| crystal | space group | system | functional | remark | result | observed |
|---|---|---|---|---|---|---|
| tetragonal Mg₇Sc | I4/mmm, #139 | point defect Sc_{Mg}⁰ (next to 10 Mg and 2 Sc), 72-atom simulation cell, Mg-rich chemical potentials | PBEsol | - | defect formation energy 0.41 eV | - |
| rhombohedral gallium antimonide | R-3m, #166 | point defect Ga_{Sb}⁰, 28-atom simulation cell, Ga-rich chemical potentials | r2SCAN | - | defect formation energy 0.74 eV | - |
| orthorhombic TiMnSb | Pnma, #62 | (010) surface plane, film thickness 7.6 Å | r2SCAN | doubtful | density of states within about 0.2 eV of the Fermi energy 0.422 states/eV per atom; spin polarization near the Fermi level -98.33 %; max. atomic spin moment ms 3.966 μ_B | - |
| monoclinic Hf₂Zr₄Nb₂CN₇ | C2/m, #12 | near configuration | PBEsol | doubtful | pair interaction energy (negative = attractive) 0.062 eV | - |
| tetragonal Na₃GaI₄ | I4/mmm, #139 | - | PBEsol | - | electron effective mass m* 0.28 m_0 | - |
| tetragonal platinum | I4/mmm, #139 | (110) surface plane, film thickness 21.3 Å | r2SCAN | - | work function Φ 5.60 eV | Pt (Fm-3m): work function 5.4 eV ((110) face) |
| cubic NaAg₃S₂ | Fd-3m, #227 | - | GW (G0W0@HSE06) | - | calculated largest energy gap near the Fermi level 2.027 eV; calculated energy gap between occupied and unoccupied states 2.027 eV | - |
| tetragonal AgCuAl₂S₄ | I-42m, #121 | - | PET-MAD-S 1.6+D3(BJ) (machine-learned potential) | - | frequency of the lowest Γ-point optical mode (negative values denote imaginary frequencies) 68.83 cm-1 | - |